First-principles data

Task: estimate the GGA-PBEsol result for VPd11 [Cmmm].
Answer: volume per atom 14 A^3/atom

Q: What does GGA-PBEsol give for V8Ni7Rh [Imm2]?
A: The volume per atom is 12 A^3/atom.

Q: What does SevenNet-0 (machine-learned potential) give for trigonal dilithium hexafluorozirconate?
A: The volume per atom is 12 A^3/atom.
Experimentally, it has a volume of 11.12 Å³/atom (diffraction).

Q: What does GGA-PBEsol give for LuScTaNbO8 [P2]?
A: The volume per atom is 12 A^3/atom.

Task: estimate the LDA result for Hf2Ag7Au [Amm2].
Answer: volume per atom 17 A^3/atom

Q: What does GGA-PBEsol give for Sn2SiGe2 [C2/m]?
A: The volume per atom is 22 A^3/atom.

Task: estimate the GGA-PBEsol result for Zr4BTe4 [C2/m].
Answer: volume per atom 23 A^3/atom

Task: estimate the optPBE-vdW result for Pd6Ga6Al2Cd [R-3].
Answer: volume per atom 17 A^3/atom

Q: What does GGA-PBEsol give for SrTe3 [P-42_1m]?
A: The volume per atom is 31 A^3/atom.

Task: estimate the EAM (force field) result for Ta3AgAu [I4mm] (remark: doubtful: it relaxed to a cell whose proportions differ from the given one's by over 8%).
Answer: volume per atom 18 A^3/atom

Q: What does PET-OMAD-S (machine-learned potential) give for V2WMo2 [R-3m]?
A: The volume per atom is 14 A^3/atom.

Task: estimate the GGA-PBEsol result for Fe6Al2GaB6 [C2/m].
Answer: volume per atom 9 A^3/atom

Q: What does r²SCAN give for Bi3As5Se12 [Pm]?
A: The volume per atom is 28 A^3/atom.

Task: estimate the PET-OMat-S (machine-learned potential) result for LiGaSSe [Cc].
Answer: volume per atom 22 A^3/atom

Q: What does GGA-PBEsol give for HfRhCuAl [F-43m]?
A: The volume per atom is 15 A^3/atom.

Q: What does r²SCAN give for Sc2Ti2SiGe [Imma]?
A: The volume per atom is 18 A^3/atom.

Task: estimate the MS-B86bl result for BaIn6Ga2 [P4/mmm].
Answer: volume per atom 26 A^3/atom

Q: What does GGA-PBEsol give for AcLa2O4Br [P4/mmm]?
A: The volume per atom is 20 A^3/atom.

Task: estimate the GGA-PBEsol result for Ru4AuAl5 [P4/mmm].
Answer: volume per atom 14 A^3/atom

Q: What does EAM (force field) give for CoCu3Al2 [C2/m]?
A: The volume per atom is 13 A^3/atom.

Task: estimate the HSE result for Hg2ZnTe3 [I-4m2].
Answer: volume per atom 33 A^3/atom

Task: estimate the GGA-PBEsol result for YScAl2O6 [Pmn2_1].
Answer: volume per atom 10 A^3/atom

Task: estimate the r2SCAN+D3(BJ) result for Y2CBr2 [C2/m].
Answer: volume per atom 24 A^3/atom

Q: What does r²SCAN give for CdBiAsO5 [P-1]?
A: The volume per atom is 15 A^3/atom.